{"compound": "tetragonal γ-lithium metaaluminate", "system": "+0.8% equibiaxial strain in (001)", "method": "DFT (PBEsol)", "remark": "without LO-TO splitting", "highest-frequency Γ mode without LO–TO splitting [cm-1]": 823}
{"compound": "Hf2ZrVN4", "space_group": "Pmm2", "method": "MACE-MPA-0 (machine-learned potential)", "remark": "without LO-TO splitting", "highest-frequency Γ mode without LO–TO splitting [cm-1]": 533}
{"compound": "orthorhombic SiS2", "space_group": "Ibam", "method": "PET-OMAD-S+D3(BJ) (machine-learned potential)", "remark": "without LO-TO splitting", "highest-frequency Γ mode without LO–TO splitting [cm-1]": 615, "experiment": "highest zone-centre phonon = 630 cm⁻¹ (bulk chain structure of edge-sharing tetrahedra, Raman)"}
{"compound": "ordered Ge0.75Si0.25", "space_group": "P-3m1", "system": "(11-20)-plane biaxial strain: +2%, cell clamped out of plane", "method": "GFN1-xTB (tight binding)", "remark": "without LO-TO splitting", "highest-frequency Γ mode without LO–TO splitting [cm-1]": 300}
{"compound": "MgPbN2", "space_group": "R-3m", "method": "PET-OMat-S+D3(BJ) (machine-learned potential)", "remark": "without LO-TO splitting", "highest-frequency Γ mode without LO–TO splitting [cm-1]": 489}
{"compound": "delafossite AgTaN2", "method": "PET-OMat-S (machine-learned potential)", "remark": "without LO-TO splitting", "highest-frequency Γ mode without LO–TO splitting [cm-1]": 706}
{"compound": "AlBP2", "system": "2D sheet", "method": "PET-OMat-S (machine-learned potential)", "remark": "without LO-TO splitting", "highest-frequency Γ mode without LO–TO splitting [cm-1]": 841}
{"compound": "cubic perovskite calcium zirconium trioxide", "method": "DFT (r2SCAN)", "remark": "without LO-TO splitting", "highest-frequency Γ mode without LO–TO splitting [cm-1]": 609}
{"compound": "Cs2CdSnBr5Cl", "space_group": "Amm2", "method": "MACE-MPA-0 (machine-learned potential)", "remark": "without LO-TO splitting", "highest-frequency Γ mode without LO–TO splitting [cm-1]": 194}
{"compound": "Ba2ZrPbO6", "space_group": "P4/mmm", "method": "MACE-MPA-0+D3(BJ) (machine-learned potential)", "remark": "without LO-TO splitting", "highest-frequency Γ mode without LO–TO splitting [cm-1]": 698}
{"compound": "ScInO3", "space_group": "R32", "method": "MACE-MPA-0 (machine-learned potential)", "remark": "without LO-TO splitting", "highest-frequency Γ mode without LO–TO splitting [cm-1]": 590}
{"compound": "PtInSn", "space_group": "F-43m", "method": "PET-MAD-S 1.6 (machine-learned potential)", "remark": "without LO-TO splitting", "highest-frequency Γ mode without LO–TO splitting [cm-1]": 130}
{"compound": "PdAuSn8", "space_group": "C222", "method": "DFT (PBE)", "remark": "without LO-TO splitting", "highest-frequency Γ mode without LO–TO splitting [cm-1]": 142}
{"compound": "Al4As3P", "space_group": "P-43m", "method": "MACE-MPA-0 (machine-learned potential)", "remark": "without LO-TO splitting", "highest-frequency Γ mode without LO–TO splitting [cm-1]": 369}
{"compound": "LaPdSn", "space_group": "F-43m", "method": "DFT-LDA", "remark": "without LO-TO splitting", "highest-frequency Γ mode without LO–TO splitting [cm-1]": 140}
{"compound": "PbRuN2", "space_group": "R3m", "method": "rev-vdW-DF2", "remark": "without LO-TO splitting", "highest-frequency Γ mode without LO–TO splitting [cm-1]": 568}
{"compound": "ScCuOTe", "space_group": "Pmm2", "system": "(001)-plane biaxial strain: +3%, cell clamped out of plane", "method": "SevenNet-l3i5 (machine-learned potential)", "remark": "without LO-TO splitting", "highest-frequency Γ mode without LO–TO splitting [cm-1]": 250}
{"compound": "cubic K2SnBr6", "space_group": "Fm-3m", "system": "-1.5% biaxial strain in the (110) plane, other dimensions held", "method": "DFT (PBE)", "remark": "without LO-TO splitting", "highest-frequency Γ mode without LO–TO splitting [cm-1]": 206}
{"compound": "Ta2O5", "space_group": "Pmmn", "system": "+2.25% biaxial strain in the (001) plane, other dimensions held", "method": "DFT (PBEsol)", "remark": "without LO-TO splitting", "highest-frequency Γ mode without LO–TO splitting [cm-1]": 900}
{"compound": "Ta4PtAl11", "space_group": "C222", "method": "EAM (force field)", "remark": "doubtful: it relaxed to a cell whose proportions differ from the given one's by over 8%; without LO-TO splitting", "highest-frequency Γ mode without LO–TO splitting [cm-1]": 317}
{"compound": "ordered LiCl0.5Br0.5", "space_group": "P3m1", "system": "-1% equibiaxial strain in (0001)", "method": "revPBE+D3(BJ)", "remark": "without LO-TO splitting", "highest-frequency Γ mode without LO–TO splitting [cm-1]": 406}
{"compound": "SrSnSe3", "space_group": "P63/mmc", "method": "MACE-MPA-0 (machine-learned potential)", "remark": "without LO-TO splitting", "highest-frequency Γ mode without LO–TO splitting [cm-1]": 200}
{"compound": "NbMoRu6", "space_group": "P-6m2", "method": "MACE-MPA-0 (machine-learned potential)", "remark": "without LO-TO splitting", "highest-frequency Γ mode without LO–TO splitting [cm-1]": 196}
{"compound": "lead zirconium oxide", "space_group": "P4mm", "method": "PET-MAD-S 1.6 (machine-learned potential)", "remark": "without LO-TO splitting", "highest-frequency Γ mode without LO–TO splitting [cm-1]": 554}
{"compound": "scandium(III) iodide", "space_group": "P-31m", "method": "PBE+D3(BJ)", "remark": "without LO-TO splitting", "highest-frequency Γ mode without LO–TO splitting [cm-1]": 253}
{"compound": "zinc-blende aluminium antimonide", "system": "uniaxially strained by +3% along [001], zero transverse strain", "method": "DFT (PBEsol)", "remark": "without LO-TO splitting", "highest-frequency Γ mode without LO–TO splitting [cm-1]": 302, "experiment": "unstrained AlSb (F-43m): highest zone-centre phonon = 319 cm⁻¹ (infrared reststrahlen reflectivity)"}
{"compound": "Rb2PtGe2", "space_group": "P-3m1", "method": "PET-OMat-S (machine-learned potential)", "remark": "without LO-TO splitting", "highest-frequency Γ mode without LO–TO splitting [cm-1]": 369}
{"compound": "AlBNP", "space_group": "P3m1", "system": "(0001)-plane biaxial strain: +2%, cell clamped out of plane", "method": "DFT (PBE)", "remark": "without LO-TO splitting", "highest-frequency Γ mode without LO–TO splitting [cm-1]": 808}
{"compound": "Pb2ZrTiO6", "space_group": "Amm2", "method": "MACE-MPA-0 (machine-learned potential)", "remark": "without LO-TO splitting", "highest-frequency Γ mode without LO–TO splitting [cm-1]": 682}
{"compound": "hafnium(III) nitride", "space_group": "P63/mmc", "system": "uniaxially strained by +3.6% along [0001], zero transverse strain", "method": "MACE-MPA-0 (machine-learned potential)", "remark": "without LO-TO splitting", "highest-frequency Γ mode without LO–TO splitting [cm-1]": 508}
{"compound": "Ni3Ag3Bi2", "space_group": "Pm", "method": "PET-OMat-S (machine-learned potential)", "remark": "without LO-TO splitting", "highest-frequency Γ mode without LO–TO splitting [cm-1]": 197}
{"compound": "ordered Sn0.5Ge0.5O2", "space_group": "Cmmm", "system": "+1.5% [100] uniaxial strain", "method": "rigid-ion Morse (force field)", "remark": "without LO-TO splitting", "highest-frequency Γ mode without LO–TO splitting [cm-1]": 906}